| Formula | Symmetry | Case | Functional | Remark | Result | lab value |
|---|---|---|---|---|---|---|
| Sc3GaCN | P-3m1 | Hf substituting for Sc (next to 3 C), 1 in 18 | HSE | - | density of states within about 0.4 eV of the Fermi level 0.394 states/eV per atom | - |
| TiZn2Ag4GeSe8 | C2 | - | GGA-PBEsol | - | energy of mixing from Ag2ZnGeSe4 and Ag2ZnTiSe4 in the I-4 structure -1.551 meV/atom | - |
| LiNbO3-type ZnSnO3 | R3c | P substituting for Zn, 1 in 8 | HSE | - | theoretical widest gap near the Fermi level 1.669 eV; theoretical gap between filled and empty levels 0.000 eV | undoped ZnSnO3 (R3c): band gap 3.4 eV |
| Pb2ScNaO6 | R3 | neutral O-site vacancy (site 1 of 2), 30 atoms per supercell, pure elements as reference | HSE | doubtful: it includes the strain energy of another functional's geometry | formation energy 1.82 eV | - |
| MoTaAs2 | P-3m1 | - | GGA-PBEsol | without LO-TO splitting | highest zone-center phonon 275 cm-1 | - |
| ordered Sn0.5Ge0.5Se2 | Pc | - | DD-r²SCANH | - | theoretical widest gap near the Fermi level 2.902 eV; theoretical gap between filled and empty levels 2.902 eV | - |
| SrPtSn3 | Fmm2 | - | r²SCAN | - | density of states within about 0.4 eV of the Fermi level 0.339 states/eV per atom; shear modulus (Hill average) 20.23 GPa; Young's modulus (Hill average) 55.37 GPa; Poisson's ratio (Hill average) 0.368; longitudinal speed of sound in a polycrystal 3.470 km/s; transverse speed of sound in a polycrystal 1.583 km/s | - |
| InAg | - | thin film exposing the (100) face, approximately 13 Å thick, indexed in the ordered unit cell, with Bi on the outermost In sites | GGA-PBEsol | - | work function 4.17 eV | - |
| GaAu2BaGe | Cmme | Sn at the Ga position, 1/6 substitution | r²SCAN | - | substitution energy 0.03 eV | - |
| ThLi2Cs2Se4 | C2/m | neutral Se-site vacancy (4-fold site), 27 atoms per supercell, pure elements as reference | GGA-PBEsol | - | formation energy 4.42 eV | - |
| InAlN2 | P3m1 | neutral Al-on-In antisite, 36-atom cell | evGW0@r²SCAN | - | theoretical widest gap near the Fermi level 1.927 eV; theoretical gap between filled and empty levels 1.927 eV | Al0.5In0.5N (alloy, wurtzite, P63mc): optical gap 2.56 eV (film, sputtered on sapphire, degenerate n-type 10^20-10^21 cm-3, Burstein-Moss shifted) |
| CaRuO4 | I41/amd | Na substituting for Ca, 1 in 6 | r²SCAN | - | substitution energy 3.99 eV | - |
| TaScO4(100) | Pmn21 | 7.8 Å thin film | rMS-RPBEl | doubtful: it includes the strain energy of another functional's geometry | surface energy 0.41 J/m2 | - |
| Y3RhGa3Sn2 | - | (10-10) film, about 12 Å thick (on the ordered crystal's own axes), with Si for the outermost Sn | SG4 | - | density of states within about 0.2 eV of the Fermi level 0.369 states/eV per atom | - |
| MgSr8Ba2(110) | C2/m | 12.1 Å thin film | GGA-PBEsol | - | theoretical band gap 0.00 eV | - |
| Pt2ZrSe5Te | Cm | two-dimensional structure, layer count 3 | optB88-vdW | - | theoretical smallest direct gap 0.570 eV | - |
| SnPb4Se2Te3(010) | C2/m | 6.7 Å thin film | HISS | doubtful | work function 4.23 eV | - |
| ordered Hf0.5Zr0.5Se5 | Amm2 | - | r²SCAN+D3(BJ)-ATM+SOC | - | volume 26.3 Å³/atom | - |
| Sr2AuAl | R3m | - | HSE | - | density of states within about 0.2 eV of the Fermi level 0.710 states/eV per atom | - |
| Zr5HfS2Se10 | P1 | - | r²SCAN+D3(BJ) | - | hole mass (harmonic mean over directions) 0.596 m_e; energy of mixing from Zr3SSe5 and Hf3SSe5 in the P31m structure 0.315 meV/atom | - |
| NbTa3K4O12 | Im-3m | neutral K-site vacancy, 40 atoms per supercell, pure elements as reference | optB86b-vdW | doubtful: it includes the strain energy of another functional's geometry | formation energy 4.75 eV | - |
| In2Rh3Nb | P4/mmm | - | HSE | - | theoretical band gap 0.00 eV | - |
| AlGa4N2P3(11-20) | R3m | 3.6 Å thin film | HSE | - | theoretical smallest direct gap 3.271 eV | - |
| CuNiCo | P4mm | - | HSE | - | density of states within about 0.2 eV of the Fermi level 0.298 states/eV per atom; spin polarisation near the Fermi level -30.37 %; largest spin moment on one atom 2.082 μB | - |
| Li3LaAg2Au2 | C2/m | - | optPBE-vdW | doubtful: it includes the strain energy of another functional's geometry | energy of mixing from Li3LaAg4 and Li3LaAu4 in the R-3m structure -44.06 meV/atom | - |
| SnPb2MgSe4(010) | C2/m | 8.3 Å thin film | HSE | - | theoretical band gap 1.77 eV | - |
| LiNbO3-type MgTiO3 | R3c | Au substituting for Ti, 1 in 8 | r²SCAN-L | - | net spin moment of the cell 1 μB; largest spin moment on one atom 0.379 μB | - |
| Ir4Ca3Ge4 | I-43m | neutral B interstitial, 33-site supercell | r²SCAN+SOC | - | density of states within about 0.4 eV of the Fermi level 0.321 states/eV per atom | - |
| Mo6Ta5Hf(001) | Immm | 20.4 Å thin film | GGA-PBEsol | - | work function 4.74 eV | - |
| Ga3Pd | - | thin film exposing the (100) face, ~8 Å thick, outermost Ga replaced by Si | HSE | - | theoretical band gap 0.00 eV | - |
| Rh4MgSe8(001) | F-43m | 5.2 Å thin film | rMS-RPBEl | - | work function 4.84 eV | - |
| 2H ε-GaSe | - | C at the Se position (site 1 of 2), 1/16 substitution | HSE06+D3(BJ) | - | theoretical widest gap near the Fermi level 1.131 eV; theoretical gap between filled and empty levels 0.740 eV | undoped GaSe (epsilon (2H) layered polytype, P-6m2): band gap 1.95 eV (optical absorption) |